DFT results

[GW (G0W0 from r2SCAN)] MgTe (space group P42/mnm), at 0.5 GPa: calculated band gap = 4.11 eV; vs experimental value: MgTe (phase not stated) at ambient pressure: band gap = 3.49 eV
[LDA] Ru3W (space group Cmmm), in the WMo3 lattice: calculated band gap = 0.00 eV
[MN15] zincblende CdSe (space group F-43m), +1.5% [111] uniaxial strain: calculated band gap = 2.42 eV; vs experimental value: unstrained CdSe (sphalerite, F-43m): band gap = 1.7 eV (300 K, direct)
[HSE06] InAg2NaCl6 (space group R3), -4.5% biaxial strain parallel to (0001), zero out-of-plane strain: calculated band gap = 3.47 eV
[PBEsol+SOC] CdRb3H5 (space group I4/mcm): calculated band gap = 2.97 eV
[B1WC] Cu2SrO2 (space group I4_1/amd), +2% [001] uniaxial strain: calculated band gap = 3.04 eV; vs experimental value: unstrained Cu2SrO2 (I41/amd): band gap = 3.3 eV
[r2SCAN] Ca4AsTe2Cl (space group I4/mmm): calculated band gap = 1.90 eV
[LC-ωPBE] SiSn (space group Imm2), under 4 GPa: calculated band gap = 4.36 eV
[PBEsol+D3] GaSiCN (space group P3m1), in the AlSiCN lattice: calculated band gap = 3.12 eV
[mTASK] InAl3P4 (space group Pmm2): calculated band gap = 2.66 eV
[SOGGA] hexagonal GaN: calculated band gap = 1.92 eV; vs experimental value: band gap = 3.39 eV (wurtzite, 298 K)
[HSE12s] Si5C (space group P3m1), in the Ge5C lattice: calculated band gap = 0.00 eV